Calculated properties

PET-MAD-S 1.6+D3(BJ) (machine-learned potential) run on Sb2SSeTe in R3m finished: C44 = 19.58 GPa, Poisson's ratio (Voigt–Reuss–Hill average) = 0.245
PBE run on orthorhombic Ta₃Ti in #65 finished: DOS near EF (about ±0.2 eV) = 1.668 states/eV per atom, average Fermi velocity = 3.324 10⁵ m/s
PBE run on hexagonal zinc telluride in #186 finished: mean atomic volume = 29.5 Å³/atom [measured: volume 27.59 Å³/atom (diffraction)]
HSE06@PBE run on tetragonal CsBaClI₂ in #123, constrained to the CsPbClI₂ lattice finished: theoretical band gap Eg = 4.82 eV
LAK run on MoGeSi in I4mm (remark: doubtful: it includes the strain energy of another functional's geometry) finished: heat of formation = -0.18 eV atom⁻¹
PBE+D3(BJ) run on orthorhombic LaTe₃ (lanthanum tritelluride) in #63, uniaxial [010] strain of -1% finished: mean atomic volume = 30.9 Å³/atom
r2SCAN run on ZrTiO4 in P21/c finished: theoretical lowest direct band-gap energy E_dir = 2.550 eV [measured: ZrTiO4 (alloy, Pbcn): band gap 3.65 eV (diffuse reflectance at room temperature)]
PBE0 run on trigonal ScGe₂SbS₅ in #156 finished: theoretical band gap Eg = 1.74 eV
PBE run on rhombohedral ordered AlP₀.₅Sb₀.₅ in #160, constrained to the Al₂PAs lattice (remark: doubtful: the gap is so narrow that the bands may be crossed or inverted) finished: theoretical band gap Eg = 0.13 eV
r2SCAN run on marcasite ruthenium diphosphide finished: theoretical lowest direct band-gap energy E_dir = 1.123 eV
SevenNet-0 (machine-learned potential) run on monoclinic Co₁₀Pd₅Ni in #6, uniaxial [001] strain of +2% finished: mean atomic volume = 12.6 Å³/atom
PBEsol run on LuScTi2O7 in C2/m finished: mean atomic volume = 13.5 Å³/atom
PBE run on TaSnS₄, 2D slab, strained +2% along both in-plane axes finished: DOS near EF (about ±0.2 eV) = 0.403 states/eV per atom, energy difference ΔE with respect to the unstrained lattice = 6.439 meV per atom, mean normal membrane stress (tension positive) = 1.379 N/m
SevenNet-0 (machine-learned potential) run on Cd3In2O6 in R3m finished: polycrystalline shear modulus in the Voigt-Reuss-Hill approximation = 24.03 GPa, aggregate Young's modulus Y (VRH) = 67.21 GPa, C11 = 148.1 GPa, C12 = 107.2 GPa, C13 = 80.60 GPa, C33 = 158.9 GPa
PBE run on hexagonal Ir₁₁Ni in #187, uniaxial [11̄00] strain of +1.2% finished: average strain perpendicular to the loading direction = -0.305 %
SevenNet-l3i5+D3(BJ) (machine-learned potential) run on trigonal GeSSe in #156, -2.4% isotropic strain within the (0001) plane finished: mean atomic volume = 19.7 Å³/atom
PBE run on tetragonal SrTiO₃ (strontium titanate) in #99 (remark: doubtful) finished: harmonic mean of the directional hole effective masses = 1.168 m_e
PBEsol run on diamond (carbon), +5.4% shear, axes [110] and [001] (remark: without LO-TO splitting) finished: maximum zone-center phonon frequency (no LO-TO splitting) = 1379 cm-1 [measured: unstrained C (diamond, Fd-3m): highest zone-centre phonon 1332 cm⁻¹ (single crystal, T2g, Raman)]
PBEsol run on trigonal Mg₅ZnO₆ in #157, +2.25% shear, axes [112̄0] and [0001] finished: electron band mass = 0.31 m_e
PBE run on InGaZnO4 in R3m, +2% biaxial strain in the (0001) plane, other dimensions held (remark: doubtful) finished: harmonic mean of the directional hole effective masses = 0.921 m_e
PBE run on orthorhombic BaTiO₃ (barium titanate) in #38, uniaxial [010] strain of +1.5% finished: energy difference ΔE with respect to the unstrained lattice = 1.273 meV per atom, uniaxial stress (tension positive) = 2.311 GPa
PBE run on monoclinic ordered ZnS₀.₇₅Te₀.₂₅ in #8 finished: electron band mass = 0.15 m_e
PET-OMat-S (machine-learned potential) run on cubic Mg₃Al in #221 finished: mean atomic volume = 21.0 Å³/atom
HSE06 run on MoTe₂ (molybdenum ditelluride), 2D slab finished: electron affinity = 3.64 eV